First-principles data

We ran r²SCAN+D3(BJ) on SeTe in C2/m, No. 12 and found that its average volume per atom is 30.1 Å^3/atom.
We ran HSE06 on InGa3N2As2 in Cm, No. 8 (at 3 GPa) and found that its computed band-gap energy is 0.00 eV.
We ran rev-vdW-DF2 on MoSn2S4Se2 in C2/m (-1% biaxial strain in the (001) plane) and found that its magnetization M is 0.10 μB/atom.
We ran BLYP on SrLaZn2Si2 in P-3m1, No. 164 (+0.75% biaxial strain in the (0001) plane) and found that its DOS near E_F (about ±0.2 eV) is 0.405 states/eV per atom, its E(ε) − E(0) is 1.227 meV per atom and its mean biaxial stress (tension positive) is 1.038 GPa.
When BaCu2FeS4 in I-42m, No. 121 is calculated with r²SCAN, the magnetization M is 0.51 μB/atom.
When Eu2CuAu3Pb4 in C222 is calculated with PET-OMat-S (machine-learned potential) (remark: doubtful: it relaxed to a cell whose proportions differ from the given one's by over 8%), the average volume per atom is 27.6 Å^3/atom.
We ran GGA-PBEsol on Hf5Te4 in I4/m (+1% biaxial strain in the (001) plane) and found that its computed band-gap energy is 0.00 eV.
We ran GGA-PBEsol on ilmenite-type zinc metastannate in R-3, No. 148 and found that its average volume per atom is 11.4 Å^3/atom.
When VCu in P4/mmm, No. 123 is calculated with HISS, the computed band-gap energy is 0.00 eV.
We ran HSE06 on TaRhCoHg in I-4m2, No. 119 (remark: doubtful: it includes the strain energy of another functional's geometry) and found that its formation enthalpy is 0.01 eV atom⁻¹.
When Ga2SiSe in I-42d, No. 122 is calculated with r²SCAN+D3(BJ) (remark: doubtful: it includes the strain energy of another functional's geometry), the formation enthalpy is -0.30 eV atom⁻¹.
We ran GGA-PBEsol on germanium diphosphide (GeP2) in Pa-3, No. 205 and found that its DOS near E_F (about ±0.4 eV) is 0.248 states/eV per atom, its polycrystalline shear modulus in the Voigt-Reuss-Hill approximation is 51.67 GPa, its Young's modulus (Voigt–Reuss–Hill average) is 129.7 GPa, its C11 is 146.3 GPa, its C12 is 59.13 GPa and its C44 is 57.88 GPa.
We ran r²SCAN+D3(BJ) on C20H20F6O4PS12 in P-1, No. 2 (+1.5% uniaxial strain along [010]) and found that its average volume per atom is 11.8 Å^3/atom. When unstrained C20H20F6O4PS12 (P-1) is measured, the volume is 12.20 Å³/atom (293 K, diffraction).
When Si3CO8 in C2 is calculated with r²SCAN, the bulk elastic modulus is 64 GPa.
We ran HSE06 on Al3Ga3P2As4 in P3m1 and found that its computed band-gap energy is 1.78 eV.
We ran MACE-MPA-0+D3(BJ) (machine-learned potential) on ZnIn2GeO6 in R3, No. 146 and found that its formation enthalpy is -1.77 eV atom⁻¹.
We ran GGA-PBEsol on HfPd2In in P4/mmm, No. 123 and found that its C33 is 192.9 GPa, its C44 is 58.30 GPa, its ν_VRH is 0.404, its v_L (polycrystal) is 4.045 km s⁻¹, its polycrystalline shear wave velocity is 1.621 km s⁻¹ and its elastic-constant Debye temperature T_D is 211.4 K. In experiments on HfPd2In (Heusler, Fm-3m), the Debye temperature is 243 K (ceramic, calorimetric, specific heat).
We ran GGA-PBEsol on Rb2CoF4 in I4/mmm, No. 139 (spins alternating (110) planes) and found that its cell length a is 4.132 angstrom, its unit-cell edge length c is 13.50 angstrom, its theoretical density is 4.405 g/cc and its mean nearest-neighbour distance is 2.248 angstrom. Measurements on Rb2CoF4 (K2NiF4 type, I4/mmm) find a = 4.135, c = 13.67 Å.
When Hf2TaRu in P4/mmm, No. 123 is calculated with MACE-MPA-0 (machine-learned potential), the lowest Γ-point phonon frequency excluding acoustic modes (imaginary reported as negative) is 85.12 1/cm.
We ran GGA-PBEsol on cubic BZO in Pm-3m, No. 221 (-2% biaxial strain in the (110) plane) and found that its electron effective mass is 0.47 m₀.
We ran HSE06 on Hf2Ti2BiSb in I4mm, No. 107 and found that its DOS near E_F (about ±0.2 eV) is 0.446 states/eV per atom.
When Sr2AgBi in Pm-3m is calculated with r²SCAN, the theoretical density is 6.265 g/cc, the mean nearest-neighbour distance is 3.483 angstrom and the cell length a is 8.050 angstrom.
When strontium aluminum tantalate (Sr2AlTaO6) in P4/mmm, No. 123 (P4/mmm order with 33% unlike pairs) is calculated with HSE06, the computed band-gap energy is 2.48 eV.
We ran HSE06 on MgY2SnO6 in P-6m2 and found that its computed minimum direct band gap is 2.547 eV.